Task: estimate the PET-OMat-S (machine-learned potential) result for Pt3Cd in P-6m2, #187 (remark: without LO-TO splitting).
Answer: top optical phonon 187 cm-1

Q: What does AM05 give for cubic magnesium peroxide (uniaxial strain ε = +3% along [001]) (remark: without LO-TO splitting)?
A: The top optical phonon is 906 cm-1.

Q: What does HSE06 give for Al4PN2Sb in Pm (remark: without LO-TO splitting)?
A: The top optical phonon is 664 cm-1.

Task: estimate the PBEsol result for wurtzite-stannite Cu2CdSiSe4 (uniaxial strain ε = +2% along [100]) (remark: without LO-TO splitting).
Answer: top optical phonon 402 cm-1

Task: estimate the r2SCAN result for Ni2CuAl3 in Cmmm, #65 (external pressure of 20 GPa) (remark: without LO-TO splitting).
Answer: top optical phonon 414 cm-1

Task: estimate the PET-OMAD-S (machine-learned potential) result for nickel monoaluminide in P213, #198 (remark: without LO-TO splitting).
Answer: top optical phonon 388 cm-1

Task: estimate the HSE06+D3(BJ) result for H4SnP2F2 in C2/m, #12 ((001) plane strained biaxially by -2%) (remark: without LO-TO splitting).
Answer: top optical phonon 2523 cm-1

Task: estimate the r²SCAN+D3(BJ) result for WMo3S8 in P-6m2, #187 (remark: without LO-TO splitting).
Answer: top optical phonon 476 cm-1

Q: What does PET-OMat-S (machine-learned potential) give for Mg3Pd3In in R-3m, #166 (remark: without LO-TO splitting)?
A: The top optical phonon is 277 cm-1.

Task: estimate the r2SCAN result for antifluorite lithium oxide (+4.5% strain along [001], no Poisson relaxation) (remark: without LO-TO splitting).
Answer: top optical phonon 542 cm-1
Experiment gives unstrained Li2O (antifluorite, Fm-3m) a highest zone-centre phonon of 520 cm⁻¹ (powder, Raman spectroscopy).

Task: estimate the MACE-MPA-0 (machine-learned potential) result for TaVN2 in Pmm2, #25 (remark: without LO-TO splitting).
Answer: top optical phonon 499 cm-1

Q: What does r2SCAN give for BeCd2ZnSe4 in R3m, #160 (with the lattice vectors of BeCd2ZnS4) (remark: without LO-TO splitting)?
A: The top optical phonon is 599 cm-1.

Task: estimate the PET-OMat-S (machine-learned potential) result for In3GaP3Sb in R3m, #160 (uniaxial strain ε = +3% along [1-100]) (remark: without LO-TO splitting).
Answer: top optical phonon 329 cm-1

Task: estimate the HSE06 result for MoPt2Ag in P4/mmm (remark: without LO-TO splitting).
Answer: top optical phonon 237 cm-1

Q: What does r2SCAN give for SnGeSe4 in Cmmm (remark: without LO-TO splitting)?
A: The top optical phonon is 224 cm-1.

Q: What does HSE06 give for YScCu2 in Fm-3m, #225 (remark: without LO-TO splitting)?
A: The top optical phonon is 202 cm-1.

Q: What does PET-MAD-S 1.6+D3(BJ) (machine-learned potential) give for CaAlGaPo4 in I222, #23 (remark: without LO-TO splitting)?
A: The top optical phonon is 305 cm-1.

Task: estimate the SevenNet-0 (machine-learned potential) result for stannite-type CuMn2InSe4 ((001) plane strained biaxially by -1.5%) (remark: without LO-TO splitting).
Answer: top optical phonon 199 cm-1

Q: What does r2SCAN give for SrYAgS2Se in Cmcm, #63 (remark: without LO-TO splitting)?
A: The top optical phonon is 277 cm-1.

Task: estimate the HSE06 result for LaRh2B2N in I4/mmm, #139 (remark: without LO-TO splitting).
Answer: top optical phonon 1161 cm-1

Q: What does EAM (force field) give for Fe2PtPd in P4/mmm, #123 (remark: without LO-TO splitting)?
A: The top optical phonon is 247 cm-1.

Task: estimate the BEEF-vdW result for Pt5Au in P4/mmm, #123 ((001) plane strained biaxially by -2.4%) (remark: without LO-TO splitting).
Answer: top optical phonon 166 cm-1

Task: estimate the PET-OMat-S (machine-learned potential) result for BaAl2Si2 in P-3m1 (remark: without LO-TO splitting).
Answer: top optical phonon 330 cm-1

Task: estimate the LDA result for TlZnF3 in Pm-3m, #221 (remark: without LO-TO splitting).
Answer: top optical phonon 414 cm-1